Calculated properties

Calculations on Al2InGa3As6 in P31m with PET-OMAD-S+D3(BJ) (machine-learned potential) yield an atomic volume of 23 Å^3/atom.
Calculations on Sc5InN6 in C2/m with GGA-PBE yield an atomic volume of 12 Å^3/atom.
With PET-OMAD-S (machine-learned potential), we obtain for Ru4CuAg3 in R-3m an atomic volume of 14 Å^3/atom.
With SevenNet-l3i5 (machine-learned potential), we obtain for V2CO in R-3m an atomic volume of 10 Å^3/atom.
With LDA, we obtain for SnSi2CGe2 in P3m1 an atomic volume of 19 Å^3/atom.
Calculations on ScInN2 in Pmmn with r2SCAN+rVV10 yield an atomic volume of 12 Å^3/atom.
Calculations on ZrTiO4 in I-4m2 with PET-MAD-S 1.6 (machine-learned potential) yield an atomic volume of 13 Å^3/atom.
Calculations on In2AlAsSb2 in Cm with GGA-PBE yield an atomic volume of 32 Å^3/atom.
With PET-OMAD-S (machine-learned potential), we obtain for NbP in I41md an atomic volume of 16 Å^3/atom.
With PET-OMAD-S+D3(BJ) (machine-learned potential), we obtain for K2Te in Fm-3m an atomic volume of 41 Å^3/atom. In experiments on K2Te (Fm-3m), the volume is 46.50 Å³/atom (diffraction).
With PET-OMat-S (machine-learned potential), we obtain for CaCoNiP2 in I-4m2 an atomic volume of 14 Å^3/atom.
Calculations on Ag2AlInW4O16 in P2 with GGA-PBEsol yield an atomic volume of 12 Å^3/atom.
With GGA-PBEsol, we obtain for CaRuO3 in Pnma an atomic volume of 11 Å^3/atom. Measurements on it find a volume of 11.29 Å³/atom (diffraction).
Calculations on Ge2STe in P21/m with r2SCAN+rVV10 yield an atomic volume of 25 Å^3/atom.
Calculations on Cs2Au2I3Cl3 in Fmm2 with MACE-MPA-0+D3(BJ) (machine-learned potential) yield an atomic volume of 37 Å^3/atom.
Calculations on MnCoP in Pnma with SevenNet-l3i5 (machine-learned potential) yield an atomic volume of 11 Å^3/atom. Measurements on it find a volume of 11.64 Å³/atom (diffraction).